Simulation summary

When TaRuCo2 in P4/mmm is calculated with DFT-PBE, the electronic density of states near the Fermi level (within about 0.2 eV) is 1.066 states/eV per atom, the mean Fermi velocity ⟨vF⟩ is 3.149 10⁵ m/s, the polarization-averaged intraband plasma energy is 5.072 eV, the ab-plane unscreened plasma frequency is 4.835 eV, the intraband plasma frequency ωp (E ∥ c) is 5.516 eV and the direction-averaged ρλ is 6.735 10⁻¹⁶ Ω m². We ran rev-vdW-DF2 on MoWP2I2 in Pmc21 (uniaxially strained by +2% along [001]) and found that its electronic density of states near the Fermi level (within about 0.4 eV) is 0.615 states/eV per atom, its total energy per atom referenced to zero strain is 3.003 meV per atom and its stress along the uniaxial loading direction (positive for tension) is 2.230 GPa. When tetragonal perovskite TaSrNO2 is calculated with DFT-r2SCAN, the calculated Eg is 1.27 eV. In the lab, it shows a band gap of 2.1 eV. When HfSi2O6 in C222 (at a pressure of 4 GPa) is calculated with SevenNet-0 (machine-learned potential), the volume per atom is 16.7 A^3/atom. We ran DFT-PBEsol on Al3CdPd2 in Fmm2 and found that its ρ_calc is 6.720 g cm⁻³, its average nearest-neighbor distance is 2.609 Å, its cell parameter a is 5.422 Å, its lattice constant b is 8.802 Å, its unit-cell parameter c is 8.412 Å and its average Cd-site bond length (15 nearest neighbors) is 3.079 Å. We ran SevenNet-0 (machine-learned potential) on SnHg3Ca2 in R-3m and found that its K0 is 38 GPa. We ran DFT-PBEsol on YFe2Si2 in I4/mmm and found that its ρ0λ along c is 8.222 10⁻¹⁶ Ω m². When ordered Sc0.5Al0.5N in P3m1 (at a pressure of 10 GPa) is calculated with DFT-PBEsol (remark: without LO-TO splitting), the top zone-centre optical mode is 713 cm^-1. We ran PET-OMat-S (machine-learned potential) on Nb2Ge in P-3m1 and found that its K0 is 152 GPa. When Ni2MnP in Fm-3m is calculated with DFT-PBEsol, the volume per atom is 11.0 A^3/atom. We ran DFT-PBE on AlScMgO4 in R3m and found that its volume per atom is 11.1 A^3/atom. We ran DFT-PBEsol on ordered GaP0.5Sb0.5 in P4/mmm and found that its formation energy per atom is 0.10 eV per atom. When Sc2YN3 in P-3m1 (uniaxially strained by +2% along [0001], zero transverse strain) is calculated with DFT-r2SCAN, the calculated Eg is 0.39 eV. When AlZnScC2 in P-4m2 (at a pressure of 6 GPa) is calculated with PBE0, the calculated Eg is 2.12 eV. We ran rigid-ion Morse (force field) on ordered Sn0.5Si0.5O2 in P21 (+1% equibiaxial strain in (010)) (remark: doubtful: it relaxed to a cell whose proportions differ from the given one's by over 8%) and found that its volume per atom is 14.8 A^3/atom. We ran DFT (LDA) on Sb2S3 in C2/m and found that its formation energy per atom is -0.29 eV per atom. In the lab, Sb2S3 (antimonite, Pnma) shows a formation enthalpy of -34.656 kcal/mol (298 K). When FeBi2ScO6 in R3 is calculated with DFT-PBE (remark: doubtful), the CBM effective mass is 3.59 m₀. We ran DFT (LDA) on CoRu in P2/m and found that its calculated Eg is 0.00 eV. When Bi2LaLiO7 in I-4m2 (+5.4% shear, axes [100] and [001]) is calculated with DFT (LDA), the total energy per atom referenced to zero strain is 2.626 meV per atom and the tangential stress is 1.115 GPa. When ReSnS4 in P-6m2 (uniaxially strained by +3% along [1-100]) is calculated with DFT (LDA), the electronic density of states near the Fermi level (within about 0.2 eV) is 0.338 states/eV per atom. When CoNaAs3O9 in Cc is calculated with PBE+U, the volume per atom is 15.2 A^3/atom. We ran rSCAN on Ni3Ru3WTi in Pmm2 (remark: doubtful: it includes the strain energy of another functional's geometry) and found that its formation energy per atom is -0.18 eV per atom. When CoZnTe2 in R3m (-1.5% uniaxial strain along [1-100]) is calculated with DFT-PBE, the magnetic moment is 0.48 Bohr magnetons per atom. When InScO3 in R32 is calculated with DFT-PBE, the K0 is 163 GPa. When Al2LuLaO6 in R32 is calculated with HSE06@PBE, the calculated Eg is 7.00 eV. We ran PBE+D3 on β-Si3N4 in P63/m (-0.75% biaxial strain in the (0001) plane) and found that its volume per atom is 10.4 A^3/atom. In the lab, unstrained Si3N4 (P63/m) shows a volume of 10.39 Å³/atom (200 K, diffraction). We ran DFT (LDA) on Mg2GeO4 in Fd-3m (+1% equibiaxial strain in (110)) and found that its volume per atom is 10.0 A^3/atom. As measured, unstrained Mg2GeO4 (Fd-3m) has a volume of 10.01 Å³/atom (diffraction). When a 2D form of ordered GeSe0.5Te0.5 (uniaxially strained in-plane by -1%, normal to a shortest lattice vector) is calculated with r2SCAN+rVV10 (remark: doubtful), the CBM effective mass is 0.13 m₀. When PbTlI3 in Pm-3m is calculated with PBE+D3, the CBM effective mass is 0.14 m₀. We ran DFT-PBEsol on TiGe2O6 in C222 and found that its longest Ti–neighbour distance in the first coordination sphere is 1.798 Å. When ScS in Fm-3m (on the lattice of LaS) is calculated with DFT-PBE, the average nearest-neighbor distance is 2.944 Å and the average Sc-site bond length (6 nearest neighbors) is 2.944 Å. When In7P4As3 in Cm is calculated with PET-MAD-S 1.6 (machine-learned potential), the Hill-averaged shear modulus GH is 27.44 GPa and the Young's modulus (Voigt–Reuss–Hill average) is 71.56 GPa.